Simulation summary

crystal, space group, system, experiment, method, remark, atomic volume [Å³ per atom]
Na2TlTaSe4, I-42m, -, -, DFT-PBEsol, -, 27
BaNi2Si, Pmmn, -, -, PET-OMat-S (machine-learned potential), -, 20
MgPb2S2Se, I4/mmm, -, -, PET-OMAD-S (machine-learned potential), -, 24
K2Na2OSe, P4mm, -1.6% biaxial strain in the (100) plane, -, DFT (LDA), -, 20
ordered CdS0.25Te0.75, R3m, -, -, PET-OMat-S (machine-learned potential), -, 34
Pb5Au2O8, I4/mmm, -, -, DFT-PBEsol, -, 16
beta-gallium selenide, -, (10-10) in-plane biaxial strain of -1%, unstrained GaSe (P63/mmc): volume = 24.24 Å³/atom (diffraction), HSE06+D3, -, 25
Li2BaMg2Si2, R-3m, -, "volume = 22.52 Å³/atom (293 K, diffraction)", PET-OMAD-S (machine-learned potential), -, 22
AgZn4, C2/m, -, -, PET-MAD-S 1.6 (machine-learned potential), -, 15
Ba3GaO, Pm-3m, -, -, vdW-DF3-opt1, -, 31
Ba2RuH6, Fm-3m, -, -, revTPSS, -, 14
ordered AlP0.5Sb0.5, P3m1, (0001) in-plane biaxial strain of +1%, -, SCAN0, -, 25
YTiIrZn, F-43m, -, -, LAK, -, 19
NbAl5, Cm, -, -, DFT (LDA), -, 16
GaAl2P3, P3m1, +3% [0001] uniaxial strain, -, PET-OMAD-S+D3(BJ) (machine-learned potential), -, 20
CuInSnTe4, I-4, -, -, DFT (r2SCAN), -, 34
YScInN3, P3m1, (10-10) in-plane biaxial strain of -0.75%, -, DFT (r2SCAN), -, 13
Al5P2AsN2, I-4m2, at 1.5 GPa, -, r²SCAN+D4, -, 16
Y2C3N6, C2/m, -1.5% biaxial strain in the (001) plane, -, DFT (r2SCAN), -, 12
cubic Laves phase LaIr2, -, -, volume = 18.92 Å³/atom (diffraction), SevenNet-0 (machine-learned potential), -, 19
BaCdOPo, P6_3mc, -, -, DFT (r2SCAN), -, 30
GeBi2Te4, R-3m, -1.5% [1-100] uniaxial strain, unstrained GeBi2Te4 (R-3m): volume = 29.61 Å³/atom (diffraction), rVV10, -, 34
Li3TaO4, C2/m, -, "Li3TaO4 (C2/c): volume = 9.43 Å³/atom (293 K, diffraction)", DFT-PBEsol, -, 9
chalcopyrite MgSiAs2, I-42d, -, -, SevenNet-l3i5+D3(BJ) (machine-learned potential), -, 23
ordered Ga0.2Sc0.4Al0.4N, C2, -, -, DFT (r2SCAN), -, 12
SnS (tin monosulfide), Pnma, -, volume = 24.19 Å³/atom (diffraction), DFT (r2SCAN), doubtful: it relaxed to a cell whose proportions differ from the given one's by over 8%, 26
Ti4C2SSe, P-6m2, -, -, r²SCAN+SOC, -, 13
ordered InP0.75Sb0.25, Pmm2, -, -, DFT (LDA), -, 27
SrNi2As2, I4/mmm, (100) in-plane biaxial strain of +3%, -, HSE12s, -, 18
Sc2H2FBr3, P3m1, -, -, HSE06+D3, -, 17
ordered Sn0.6Ge0.1Si0.3, R3m, -, -, hybrid DFT (HSE06), -, 29
In2GaBAs4, Pmm2, -, -, DFT (LDA), -, 22